First-principles data

1. ZnSiP2 (P-4m2, #115): r2SCAN meta-GGA rigidity modulus 59 GPa, tensile modulus 146 GPa
2. Be3TeSe2 (P3m1): DD-r2SCANH with spin-orbit coupling calculated energy gap 2.57 eV
3. GaAlTe2 (P63mc): r2SCAN+rVV10 bulk elastic modulus 26 GPa
4. LaAc3Fe2Ga2O12 (R32, #155): r2SCAN meta-GGA calculated energy gap 1.99 eV
5. ZnBeSi2N4 (Pc), (230) surface: r2SCAN meta-GGA (remark: may be polar) E_surf 2.51 J/m^2
6. PbMn2Ti3O12 (P-421m, #113), element: O: r2SCAN+U formation energy of a surface O vacancy 0.15 eV
7. Cd3Te2Br2 (P42/nmc, #137), bromine vacancy: the study of a defect in DD-RSH-CAM (with r2SCAN+rVV10's lattice and size correction) donor ionisation energy E_C − E_D calculated with DD-RSH-CAM 0.52 eV, defect acceptor level above the VBM (DD-RSH-CAM) 2.11 eV, DD-RSH-CAM energy separation between the deepest anion vacancy level and the nearer band edge 0.52 eV
8. VSi2O6 (C2): r2SCAN+U (remark: the magnetic order is undecided) maximum magnetic moment on an individual atom 0.75 μB, saturation magnetic polarisation J_s 0.09 T, energetic preference for ferromagnetism over the lowest-lying alternative ordering 0.0 meV per magnetic atom
9. Co3Ge (Cmcm, #63): r2SCAN meta-GGA bulk elastic modulus 193 GPa
10. ScNi3Cu2 (R3m, #160): r2SCAN meta-GGA rigidity modulus 76 GPa, tensile modulus 197 GPa
11. Mn3Sc2Te3O18 (R32, #155): r2SCAN+rVV10 ΔH_f -1.94 eV per atom
12. Ca3Cd2As2Se2 (R-3m, #166), neutral selenium vacancy: r2SCAN+rVV10 M_tot(with vacancy) − M_tot(pristine) 0.00 μB
13. Bi2OTeS (P4/nmm): r2SCAN+D4 density 8.01 g/cm^3, energy relative to the most stable decomposition products 86 meV/atom
14. LiRhP2O7 (P21, #4): r2SCAN+D4 density 3.73 g/cm^3, energy relative to the most stable decomposition products -9 meV/atom
15. Hf2(CN2)N2 (P-3m1, #164): r2SCAN meta-GGA bulk elastic modulus 179 GPa
16. NbV3O10 (P-4m2): HSE06 hybrid DFT calculated direct band gap 2.61 eV, calculated band-gap energy (incl. SOC) 2.61 eV
17. Pd8As (Cmmm, #65): r2SCAN meta-GGA density 11.06 g/cm^3, energy relative to the most stable decomposition products 10 meV/atom, E_coh per atom 4.14 eV per atom, electronic density of states at the Fermi level N(E_F) 0.82 per eV per atom
18. K2MgCl4 (Fd-3m, #227), (310) face: r2SCAN+rVV10 E_surf 0.33 J/m^2
19. YTeCl (Pnma, #62): r2SCAN+rVV10 density 4.42 g/cm^3, energy relative to the most stable decomposition products 115 meV/atom, E_coh per atom 4.74 eV per atom
20. orthorhombic SrTcO3: r2SCAN meta-GGA net magnetization 0.00 Bohr magnetons per atom
21. CaZr(SO4)F4 (I-4): HSE06 hybrid DFT calculated energy gap 7.04 eV
22. Y3Si2 (R-3): r2SCAN meta-GGA bulk elastic modulus 67 GPa
23. La2Se3 (Pnma, #62): r2SCAN+rVV10 calculated energy gap 0.99 eV [measured: La2Se3 (I-43d): band gap 2.3 eV]
24. NaTi2W4Bi2 (I4/mmm): r2SCAN meta-GGA calculated energy gap 0.00 eV
25. ScAlO3 perovskite (Pnma, #62): r2SCAN0 net magnetization 0.00 Bohr magnetons per atom
26. defect chalcopyrite CdAl2Te4 (I-4): r2SCAN+rVV10 density 4.97 g/cm^3, energy relative to the most stable decomposition products -25 meV/atom, E_coh per atom 3.24 eV per atom [measured: density 5.1 g/cm³ (defect chalcopyrite, structure assignment uncertain)]
27. Mn2As (F-43m, #216): r2SCAN meta-GGA mean atomic volume 16.1 A^3/atom [measured: Mn2As (P4/nmm): volume 14.86 Å³/atom (diffraction)]
28. ScHfZrFe5Co (P-3m1): r2SCAN meta-GGA net magnetization 1.16 Bohr magnetons per atom
29. Mo5OsGaSi (P4mm, #99): GGA-PBEsol net magnetization 0.00 Bohr magnetons per atom
30. YCuOS (P4/nmm): HSE06 hybrid DFT net magnetization 0.00 Bohr magnetons per atom
31. RaHfN2 (Pna21, #33): r2SCAN meta-GGA static dielectric constant ε_0 13.5
32. GaVSiO5 (Pnma): HSE06 hybrid DFT calculated direct band gap 3.39 eV